tetragonal CuIn2AsS2 [I-4m2], point defect P_S, 1-in-10 replacement by r²SCAN+D4 → substitution energy E_sub 1.42 eV
rhombohedral Ag4Al3 [R3], point defect H_i×, 28-atom simulation cell by LDA → electronic density of states near the Fermi level (within about 0.4 eV) 0.301 states/eV per atom
K2SnSeTe [P-1], neutral Sn-on-Se antisite, 30-atom cell by r²SCAN → largest displacement magnitude among host-lattice atoms 0.871 Å
trigonal AuAgIn [P3m1], point defect Pb_In (site 4 of 4), 1-in-16 replacement by TM → electronic density of states near the Fermi level (within about 0.4 eV) 0.297 states/eV per atom
rhombohedral IrCo(10-11) slab [R-3m], 6.8-Å-thick slab by r²SCAN (remark: doubtful: this method may have relaxed the cell to another structure than the given one) → surface energy 2.43 J/m²
rhombohedral CaS2O6 [R3], two-dimensional crystal, thickness 1 layer by r²SCAN+D3(BJ) → cleavage energy E_cl 0.14 J/m²
monoclinic SnI2 [C2/m] by r²SCAN+rVV10 → a 14.23 Å, lattice parameter b 4.447 Å, c 10.92 Å, D_calc 5.376 g/cm3, average nearest-neighbor distance 3.095 Å, lattice angle β of the conventional cell 92.15 °; vs measured: a = 14.17, b = 4.535 Å (X-ray diffraction, on the paper's own axes), density 5.21 g/cm³ (monoclinic)
monoclinic Ca2GaAl2 [C2/m], point defect Ga_Al× (9-fold site), 30-atom simulation cell by r²SCAN → largest displacement magnitude among host-lattice atoms 0.038 Å
tetragonal Cu3PSe4 [I-42m], point defect As_P, 1-in-4 replacement by r²SCAN → a 5.520 Å, c 10.87 Å, mean distance between the dopant and its 4 nearest neighbours 2.421 Å, change in cell volume per atom 1.222 %
orthorhombic MgAg2TeSe4(110) slab [Imma], 5.6-Å-thick slab by HSE06 → computed energy band gap 0.92 eV
tetragonal Mg2La2Sb2N(001) slab [I4/mmm], 8.0-Å-thick slab by r²SCAN+SOC → electronic density of states near the Fermi level (within about 0.2 eV) 0.323 states/eV per atom
BaTlAs [P3m1] by HISS+SOC → computed lowest direct bandgap 1.172 eV, directionally averaged hole effective mass (harmonic mean) 0.307 m0
tetragonal YSc2Pd3(110) slab [P4/mmm], 9.4-Å-thick slab by HSEsol → computed energy band gap 0.00 eV
Nb3Ru [Cmcm], (001) surface, 6.8 Å film by LDA → electron work function 4.28 eV
hexagonal Fe3Al2Ge(10-10) slab [P63/mmc], 4.2-Å-thick slab by HSE06 → net magnetic moment μ 1.33 μ_B/atom
OsRuRh8 [P2/m] by GGA-PBEsol → ΔH_f 0.01 eV/atom